DFT results

[r2SCAN+D3(BJ)] BiGa₃S₂Te₄ (R3m) (remark: doubtful: two programs disagree under rVV10): c-axis length = 58.15 Å
[DFT (PBEsol)] delafossite silver indium oxide (R3̄m), -1.6% biaxial strain in the (11-20) plane: c-axis length = 18.52 Å, calculated density = 7.339 g cm⁻³, avg. NN distance rNN = 2.064 Å, minimum distance from Ag to its nearest neighbors = 2.035 Å, largest Ag–ligand distance in the first coordination shell = 2.035 Å, strain component in the direction normal to (112̄0) = 1.639 % [measured: unstrained AgInO2 (3-layer polytype, R-3m): a = 3.277, c = 18.887 Å (powder XRD)]
[r2SCAN meta-GGA] Be2SSe (I-42d), +1.6% uniaxial strain along [100]: c-axis length = 9.988 Å, calculated density = 3.367 g cm⁻³, avg. NN distance rNN = 2.153 Å, minimum distance from Be to its nearest neighbors = 2.126 Å, largest Be–ligand distance in the first coordination shell = 2.234 Å, mean lateral strain ε_lat = -0.435 %
[r2SCAN meta-GGA] scheelite-type hafnium silicate (remark: doubtful: two programs disagree under PBEsol): c-axis length = 10.46 Å [measured: a = 4.719, c = 10.433 Å (scheelite type)]
[DFT (PBEsol)] barium peroxide (Cmcm): c-axis length = 5.164 Å, calculated density = 4.706 g cm⁻³, avg. NN distance rNN = 1.853 Å, minimum distance from O to its nearest neighbors = 1.475 Å, largest O–ligand distance in the first coordination shell = 1.475 Å [measured: BaO2 (tetragonal, I4/mmm): density 5.43 g/cm³]
[HSE06 hybrid DFT] ordered Na₀.₅Li₁.₅BF₅ (C2/m) (remark: doubtful: two programs disagree under PBEsol): c-axis length = 5.585 Å
[r2SCAN meta-GGA] Sr₂TiNbO₆ (I4/m), +3% uniaxial strain along [110]: c-axis length = 7.909 Å, calculated density = 5.372 g cm⁻³, avg. NN distance rNN = 2.131 Å, minimum distance from Nb to its nearest neighbors = 1.992 Å, largest Nb–ligand distance in the first coordination shell = 2.046 Å, mean lateral strain ε_lat = -0.601 %
[rev-vdW-DF2] AsTeBr (P63mc) (remark: doubtful): c-axis length = 12.77 Å
[r2SCAN meta-GGA] BeCdO2 (I-42d), -1% uniaxial strain along [100]: c-axis length = 7.746 Å, calculated density = 6.103 g cm⁻³, avg. NN distance rNN = 1.801 Å, minimum distance from Cd to its nearest neighbors = 2.220 Å, largest Cd–ligand distance in the first coordination shell = 2.225 Å, mean lateral strain ε_lat = 0.461 %
[r2SCAN meta-GGA] BaPdSiGe₂ (I4mm), +2% biaxial strain in the (100) plane: c-axis length = 10.40 Å, calculated density = 6.438 g cm⁻³, avg. NN distance rNN = 2.727 Å, minimum distance from Ge to its nearest neighbors = 2.541 Å, largest Ge–ligand distance in the first coordination shell = 2.718 Å, strain component in the direction normal to (100) = -1.908 %
[r2SCAN meta-GGA] tetragonal strontium titanate, -1% uniaxial strain along [100]: c-axis length = 7.851 Å, calculated density = 5.141 g cm⁻³, avg. NN distance rNN = 2.092 Å, minimum distance from Sr to its nearest neighbors = 2.654 Å, largest Sr–ligand distance in the first coordination shell = 2.873 Å, mean lateral strain ε_lat = 0.234 % [measured: unstrained SrTiO3 (I4/mcm): a = 5.507, c = 7.796 Å (50 K); unstrained SrTiO3 (Pm-3m): density 5.122 g/cm³ (293 K)]
[HSE06 hybrid DFT] ordered In₀.₂₅Al₀.₇₅P₀.₂₅Sb₀.₇₅ (R3m), -2% uniaxial strain along [11-20]: c-axis length = 42.32 Å, calculated density = 4.379 g cm⁻³, avg. NN distance rNN = 2.565 Å, minimum distance from P to its nearest neighbors = 2.364 Å, largest P–ligand distance in the first coordination shell = 2.614 Å, mean lateral strain ε_lat = 0.491 %
[r2SCAN+D3(BJ)] boron monoselenide (R3̄m), -0.8% biaxial strain in the (0001) plane (remark: doubtful: the cell may not be fully relaxed): c-axis length = 21.15 Å, calculated density = 4.692 g cm⁻³
[r2SCAN meta-GGA] Ir₂CuZn (P4mm), -1.5% uniaxial strain along [100]: c-axis length = 7.354 Å, calculated density = 15.92 g cm⁻³, avg. NN distance rNN = 2.622 Å, minimum distance from Cu to its nearest neighbors = 2.593 Å, largest Cu–ligand distance in the first coordination shell = 2.718 Å, mean lateral strain ε_lat = 0.595 %
[HSE06 hybrid DFT] Cd₃SnSe₄ (I4̄2m), +1% uniaxial strain along [100]: c-axis length = 12.49 Å, calculated density = 5.126 g cm⁻³, avg. NN distance rNN = 2.699 Å, minimum distance from Sn to its nearest neighbors = 2.895 Å, largest Sn–ligand distance in the first coordination shell = 2.895 Å, mean lateral strain ε_lat = -0.431 %
[r2SCAN meta-GGA] PdIn₂ (I4/mcm), +1.6% biaxial strain in the (100) plane: c-axis length = 5.793 Å, calculated density = 8.976 g cm⁻³, avg. NN distance rNN = 2.825 Å, minimum distance from In to its nearest neighbors = 2.825 Å, largest In–ligand distance in the first coordination shell = 3.684 Å, strain component in the direction normal to (100) = -2.067 %